DFT results

Crystal & Symmetry & Case & Functional & Remark & Volume [Å³ per atom] & observed \\
\hline
MgMnCl4 & P2/m & - & rev-vdW-DF2 & - & 22.2 & - \\
MgC$_{2}$ & P4$_{2}$/mnm, #136 & (100) biaxial strain, ε = -1.5% & r2SCAN meta-GGA & - & 12.5 & - \\
LaAg$_{2}$Cd$_{2}$ & I4/mmm, #139 & - & r2SCAN meta-GGA & - & 24.2 & - \\
Ca$_{3}$Al$_{2}$In$_{4}$ & C2/m, #12 & - & r2SCAN meta-GGA & doubtful: this method may have relaxed the cell to another structure than the given one & 26.0 & - \\
Ga$_{3}$N$_{2}$As & R3, #146 & at 3 GPa & SevenNet-l3i5 (machine-learned potential) & - & 14.7 & - \\
WS2 & P-6m2 & - & rVV10 & - & 20.1 & WS2 (R3m): volume 17.74 Å³/atom (diffraction) \\
ordered BaAl$_{1.5}$Ga$_{0.5}$O$_{4}$ & P3, #143 & - & HSE06 hybrid DFT & - & 15.2 & - \\
V$_{8}$Ga$_{4}$BC$_{3}$ & R3m, #160 & (0001) biaxial strain, ε = -1.6% & r2SCAN meta-GGA & - & 11.6 & - \\
AsS & P6$_{3}$/mmc, #194 & - & SCAN+rVV10 & - & 18.3 & AsS (P21/c): volume 24.92 Å³/atom (296 K, diffraction) \\
NaLaTi$_{2}$O$_{6}$ & R3, #146 & - & r2SCAN meta-GGA & - & 11.6 & - \\
CaMgS$_{2}$ & Pmmn, #59 & - & DFT (PBEsol) & - & 21.0 & - \\
SrAuP & I-4m2 & - & r2SCAN meta-GGA & - & 23.3 & - \\
Rb$_{2}$MnF$_{4}$ & Fmmm, #69 & - & DFT (PBEsol) & - & 17.6 & - \\
AlMnNi$_{2}$C & P4/mmm, #123 & - & PET-OMat-S (machine-learned potential) & - & 10.7 & - \\
Hf8Pt & I4/mmm & - & DFT (PBEsol) & - & 20.3 & - \\
CaIrGaSn & Cmc2$_{1}$, #36 & - & r2SCAN meta-GGA & - & 20.6 & - \\